{"compound": "ordered Zr0.5Ti0.5O2", "space_group": "Pc, no. 7", "method": "hybrid DFT (HSE06)", "calculated band gap [eV]": 4.63, "measured": "Zr0.5Ti0.5O2 (alloy, Pbcn): band gap = 3.65 eV (diffuse reflectance at room temperature)"}
{"compound": "CoZn5", "space_group": "R32, no. 155", "method": "optB88-vdW", "density of states within about 0.2 eV of the Fermi level [states/eV per atom]": 0.432}
{"compound": "CaMg5Se6", "space_group": "C2/m, no. 12", "system": "(100) biaxial strain, ε = +0.5%", "method": "DFT (r2SCAN)", "longest distance from Ca to its first shell of neighbours [Å]": 2.889, "strain normal to the (100) plane [%]": -0.286}
{"compound": "BaCoIrO6", "space_group": "P312, no. 149", "method": "PET-OMat-S (machine-learned potential)", "volume [Å³ per atom]": 14.6}